Calculations on rhombohedral NaNbN2 (R-3m, #166) with PBE yield a calculated Eg of 1.03 eV. With PBE, we obtain for AlB2-type HfB2 (P6/mmm) (at 2.5 GPa) a calculated Eg of 0.00 eV. Experimentally, HfB2 (P6/mmm) at ambient pressure has a band gap of 0 eV (a metal, no gap). Calculations on hexagonal VC2 (P6/mmm, #191) (same cell size and shape as VB2) with PBEsol yield a calculated Eg of 0.00 eV. Calculations on rhombohedral Cd2STe (R-3m, #166) with LAK yield a calculated Eg of 0.00 eV. With GW (G0W0 from PBE), we obtain for CaCd2As2 (P-3m1) a calculated Eg of 0.81 eV. Calculations on Rb2PtC2 (P-3m1) (+3% biaxial strain in the (0001) plane) with revPBE yield a calculated Eg of 1.00 eV. With PBE, we obtain for NbMoCSi (P3m1) a calculated Eg of 0.00 eV. With HSE06@PBE, we obtain for wurtzite CdS (P63mc) a calculated Eg of 2.11 eV. In experiments on CdS (P63mc), the band gap is 2.58 eV (at 1.3 K). With TPSS, we obtain for TaW3 (Pm-3m) (on the lattice of TaCo3) a calculated Eg of 0.00 eV. With GW (G0W0 from PBEsol), we obtain for antifluorite dilithium selenide (biaxially strained by +1% in the (001) plane) a calculated Eg of 4.28 eV. Calculations on magnesium monoxide (+0.8% axial strain in the [001] direction) with HSE06@PBE yield a calculated Eg of 6.45 eV. When unstrained MgO (Fm-3m) is measured, the band gap is 7.8 eV (direct). With r2SCAN, we obtain for tetragonal potassium bromoplatinite (P4/mmm, #123) a calculated Eg of 1.69 eV. With WC, we obtain for rhombohedral rubidium indium selenide (R-3m, #166) a calculated Eg of 1.03 eV. Calculations on ScAl2N3 (P3m1) with GW (G0W0 from PBE) yield a calculated Eg of 4.07 eV. Calculations on rhombohedral LaCuSe2 (R-3m, #166) with HSE06 yield a calculated Eg of 3.00 eV. Calculations on rock-salt calcium monosulfide with HSE06 yield a calculated Eg of 3.36 eV. When it is measured, the band gap is 4.43 eV (NaCl type, single crystal, 2 K, indirect, X conduction band to Gamma valence band). With HSE06@PBE, we obtain for Zr2N2S (P-3m1) (+3% biaxial strain in the (0001) plane) a calculated Eg of 1.70 eV. Experiment gives Zr2N2S (P63/mmc) an optical gap of 2.9 eV (film, nanostructure, 99 nm, ellipsometry). Calculations on tetragonal YLuV2O8 (I-4m2, #119) with HSE06 yield a calculated Eg of 4.46 eV. With GLLB-SC, we obtain for rhombohedral magnesium carbodiimide (R-3m, #166) (biaxially strained by +2.4% in the (0001) plane) a calculated Eg of 6.48 eV. With GW (G0W0 from PBE), we obtain for rock-salt caesium chloride (Fm-3m, #225) a calculated Eg of 7.64 eV. In the lab, CsCl (Pm-3m) shows a band gap of 8.2 eV. Calculations on tetragonal Zr2CN (P4/mmm, #123) with r2SCAN+rVV10 yield a calculated Eg of 0.00 eV. Calculations on rhombohedral calcium metagermanate (R-3c, #167) with PBEsol yield a calculated Eg of 2.90 eV. With WC, we obtain for half-Heusler ScAuSn (F-43m, #216) (P = 1.5 GPa) a calculated Eg of 0.15 eV. Calculations on CsCl-type nickel monoaluminide with LDA (VWN) yield a calculated Eg of 0.00 eV. As measured, it has a band gap of 0 eV (CsCl structure, metallic, no gap). Calculations on BaScGeH (P-6m2) with B3LYP (remark: doubtful: the step to a band edge, which was taken from another method's bands, may not hold here) yield a calculated Eg of 0.50 eV. Calculations on Ag (Fm-3m) (+1.5% biaxial strain in the (001) plane) with SCC-DFTB (tight binding) yield a calculated Eg of 0.00 eV. In the lab, unstrained Ag (Fm-3m) shows a band gap of 0 eV (a metal, no gap). Calculations on NaCl-type barium monoselenide (biaxially strained by -1% in the (001) plane) with WC yield a calculated Eg of 1.79 eV. In experiments on unstrained BaSe (Fm-3m), the band gap is 3.58 eV. With r2SCAN, we obtain for C15 LaNi2 (Fd-3m, #227) a calculated Eg of 0.00 eV. In experiments on LaNi2 (phase not stated), the band gap is 0 eV (a metal, no gap). Calculations on 3C-carborundum (F-43m, #216) (+3% axial strain in the [111] direction) with HSE06 yield a calculated Eg of 2.14 eV. When unstrained SiC (3C, F-43m) is measured, the band gap is 2.36 eV (approximate). With PBE0, we obtain for trigonal Sc2AlN3 (P-3m1, #164) a calculated Eg of 2.14 eV. Calculations on zinc-blende GaSb (F-43m) (-2.4% biaxial strain in the (001) plane) with PBE yield a calculated Eg of 0.00 eV. As measured, unstrained GaSb (F-43m) has a band gap of 0.67 eV (direct). Calculations on fluorite-type strontium dichloride with HSE06 yield a calculated Eg of 6.60 eV. Experiment gives it a band gap of 7.5 eV.